When CaSn3PbS5 (Imm2) is calculated with r²SCAN+rVV10 (remark: doubtful: the cell and its end members may not have kept one structure), the CaPb4S5–CaSn4S5 mixing energy (Immm endmembers as reference) is -0.482 meV atom⁻¹.
We ran PET-OMAD-S (machine-learned potential) on AlGaIn2O6 (No. 187) and found that its incompressibility is 184 GPa.
When B2Co3Y (No. 191) (at p = 10 GPa) is calculated with DFT-r2SCAN, the density of states within about 0.2 eV of the Fermi energy is 0.493 states/eV per atom.
We ran AM05 on ordered Cs0.5K0.5S (No. 44) and found that its volume is 38 Å³/atom.
We ran ωB97X on AgGaGeSe4 (No. 82) (uniaxial strain ε = +2.4% along [100]) and found that its calculated minimum direct band gap is 6.471 eV, its energy relative to the unstrained structure is 1.650 meV atom⁻¹ and its applied uniaxial stress (σ > 0 for tension) is 0.901 GPa. Experimentally, unstrained Ag0.5Ga0.5Ge0.5Se2 (alloy, I-42d) has a band gap of 1.86 eV.
When Cd2Hg3Te5 (R3m) is calculated with DFT-PBEsol (remark: without LO-TO splitting), the top zone-centre optical mode is 152 cm⁻¹.
We ran DFT-r2SCAN on Cs2PbSb2Sn (No. 6) and found that its maximum phonon frequency at Γ (simulation cell) is 155.9 cm⁻¹ and its CsSnSb–CsPbSb mixing energy (P3m1 endmembers as reference) is 0.905 meV atom⁻¹.
We ran SCAN on SnVZr (No. 129) (with the lattice vectors of ZrTiSn) and found that its density of states within about 0.2 eV of the Fermi energy is 0.603 states/eV per atom.
We ran BEEF-vdW on full-Heusler HfPd2Sn (+0.8% isotropic strain within the (001) plane) and found that its density of states within about 0.2 eV of the Fermi energy is 0.409 states/eV per atom, its ⟨vF⟩ is 5.132 10⁵ m/s, its energy relative to the unstrained structure is -0.343 meV atom⁻¹ and its mean in-plane stress σ∥ (positive = tensile) is -0.219 GPa.
We ran DFT-r2SCAN on BaCu2Ga2Sr (No. 164) (with the lattice vectors of BaSrPd2Ga2) and found that its electrical resistivity at 300 K is 40 μΩ-cm.
When CuGe3NiO8 (No. 8) (-2.25% isotropic strain within the (100) plane) is calculated with PET-OMat-S (machine-learned potential) (remark: without LO-TO splitting), the top zone-centre optical mode is 718 cm⁻¹.
When Al2GaIn3N6 (No. 156) ((0001) plane strained biaxially by +2.4%, remaining dimensions unchanged) is calculated with DFT-r2SCAN, the lowest ω_opt(Γ) (< 0 if imaginary) is 58.00 cm⁻¹.